Computed values

ordered Sc0.5In0.5N (C2/c), Li_{i}⁰ center, 32-atom cell, from the pure elements / r²SCAN / energy of formation: 3.32 eV
bismuth chromium fluoride BiCrF6 (R-3), Bi_{Cr}⁰ center, 32-atom cell, from the pure elements / r²SCAN+rVV10 / energy of formation: 2.42 eV
BiSbSe2Te (R3m) / PET-OMat-S+D3(BJ) (machine-learned potential) / bulk modulus K: 33 GPa; vs experiment: BiSbSe2Te (alloy, R-3m): bulk modulus 46.5 GPa (high-pressure X-ray diffraction)
TaNb2N3 (P-3m1), neutral Ta vacancy, 48-atom cell / PBEsol / DOS near E_F (about ±0.4 eV): 0.240 states/eV per atom